Crystal, Symmetry, Case, lab value, Method, Remark, V/N [Å3/atom]
Bi2CrNiO6, P4mm, -, -, GGA-PBEsol, -, 12.0
CoNiSe2, P-3m1, -, -, PET-OMat-S (machine-learned potential), -, 15.0
VN, P63/mmc, -1% biaxial strain in the (0001) plane, unstrained VN (Fm-3m): volume 8.77 Å³/atom (diffraction), GGA-PBEsol, -, 8.2
rhombohedral NiCo3Si8, "R-3m, No. 166", -, -, GFN1-xTB (tight binding), -, 13.9
WTi2VSi4, Pmm2, -0.75% biaxial strain in the (001) plane, -, SevenNet-l3i5 (machine-learned potential), doubtful: it relaxed to a cell whose proportions differ from the given one's by over 8%, 14.2
trigonal AlGa2N3, "P3m1, No. 156", "biaxial ε∥ = -0.5%, (0001) plane", -, MACE-MPA-0 (machine-learned potential), -, 11.3
orthorhombic Ti2HfPb3O9, "Cmmm, No. 65", -, -, r2SCAN meta-GGA, -, 12.9
β-GaAlO3, -, -, -, GGA-PBE, -, 10.2
trigonal lanthanum yttrium oxide (LaYO3), "P3m1, No. 156", -, -, PET-OMAD-S+D3(BJ) (machine-learned potential), -, 14.5
tetragonal B2NSb, "P-4m2, No. 115", -, -, WC, -, 11.8
trigonal AlB2As2P, "P3m1, No. 156", -, -, MACE-MPA-0 (machine-learned potential), -, 15.8
Mg2TiSiO6, R3, +3% uniaxial strain along [0001], -, MACE-MPA-0 (machine-learned potential), -, 10.0
Ir3Pb, Pm-3m, -, -, rev-vdW-DF2, -, 16.6
2H-tantalum(IV) sulfide, -, -, volume 19.18 Å³/atom (diffraction), r²SCAN+D3(BJ)-ATM, -, 19.8
cubic CdKI3, "Pm-3m, No. 221", pressurized to 4 GPa, -, r2SCAN meta-GGA, -, 36.8
tetragonal Ga3AsSb2, "I-4m2, No. 119", +1.2% strain applied along the [001] axis, -, MACE-MPA-0+D3(BJ) (machine-learned potential), -, 26.8
orthorhombic Sn5GeSi4, "Imm2, No. 44", "biaxial ε∥ = -2%, (001) plane", -, PET-OMat-S (machine-learned potential), -, 27.6
tetragonal Zn2Sc, "I4/mmm, No. 139", -, -, GGA-PBEsol, -, 16.4
half-Heusler MnPtSn, F-43m, -, volume 20.47 Å³/atom (diffraction), GGA-PBE, -, 20.1
orthorhombic ZrNbNi4Si4, "Cmmm, No. 65", -, -, MACE-MPA-0 (machine-learned potential), -, 13.3
Cu, Fm-3m, -, volume 11.81 Å³/atom (diffraction), r2SCAN meta-GGA, -, 11.5
fcc magnesium metal, -, -, Mg (P63/mmc): volume 23.24 Å³/atom (diffraction), EAM (force field), -, 23.1
Pb3CdS4, Pmmm, -1% biaxial strain in the (001) plane, -, GGA-PBE, -, 25.1
rhombohedral Ti3HfC3N, "R3m, No. 160", -, -, PET-OMat-S (machine-learned potential), -, 10.7